DFT results

| Crystal | Space group | System | Theory | Remark | Result | observed |
|---|---|---|---|---|---|---|
| Ca2AgZn3Sn4 | C222, orthorhombic | Ge incorporated on the Sn sublattice (site 2 of 3), 1-in-12 replacement | r2SCAN meta-GGA | - | substitutional energy 0.05 eV | - |
| AgC2N2H4S | P-1 | Zn substituting for Ag, 1 in 6 | DFT (PBEsol) | - | substitutional energy 0.66 eV | - |
| YZr3N4 | Pm-3m, cubic | Hf incorporated on the Zr sublattice, 1-in-12 replacement | DFT (PBEsol) | - | substitutional energy 0.09 eV | - |
| aluminum monoxycarbide (Al2CO) | I-42d, tetragonal | (110)-oriented surface, 6.2 Å thick film | HSE06 hybrid DFT | - | theoretical band gap 2.23 eV | - |
| ordered Ge0.75Si0.25 | C2, monoclinic | Ga incorporated on the Si sublattice (next to 3 Ge and 1 Si), 1-in-6 replacement | r2SCAN meta-GGA | - | lattice parameter along the a axis 8.357 angstrom; b 8.351 angstrom; cell length c 6.975 angstrom; mean distance between the dopant and its 4 nearest neighbours 2.479 angstrom; relative variation of the volume per atom 0.630 % | - |
| Sc4HfN5 | Immm, orthorhombic | (010)-oriented surface, 4.5 Å thick film | HSE06 hybrid DFT | doubtful: it includes the strain energy of another functional's geometry | surface energy γ 1.47 J m-2 | - |
| Sr2Cu | I4/mmm, tetragonal | (101)-oriented surface, 11.0 Å thick film | DFT-LDA | - | work function 2.75 eV | - |
| Cd2HgSeTe2 | P3m1, trigonal | neutral Cd vacancy (next to 4 Se), 36-atom supercell, referenced to the pure elements | r2SCAN meta-GGA | - | energy of formation 3.37 eV | - |
| 2H-silicon carbide | P63mc, hexagonal | - | optB88-vdW | - | theoretical largest eigenvalue gap in the neighborhood of the Fermi level 2.432 eV; theoretical occupied-unoccupied gap 2.432 eV | band gap 3.3 eV (2H, 298 K, indirect, approximate) |
| Ag14InSn | P4/mmm, tetragonal | neutral Ar interstitial, 32-atom supercell, referenced to the pure elements | DFT (PBEsol) | - | energy of formation 6.72 eV | - |
| 4H-lead iodide | - | Bi incorporated on the Pb sublattice, doped with 25% bismuth | rSCAN | - | theoretical largest eigenvalue gap in the neighborhood of the Fermi level 1.304 eV; theoretical occupied-unoccupied gap 0.000 eV | PbI2 (P63mc): band gap 2.39 eV (film, differential reflectance) |
| ordered Zn0.375Cd0.125Hg0.5Te | Cm, monoclinic | - | DFT (PBEsol) | - | density ρ 6.894 g cm⁻³; average nearest-neighbor distance 2.726 angstrom; lattice parameter along the a axis 30.55 angstrom; b 4.478 angstrom; cell length c 7.760 angstrom; conventional-cell β 104.7 ° | - |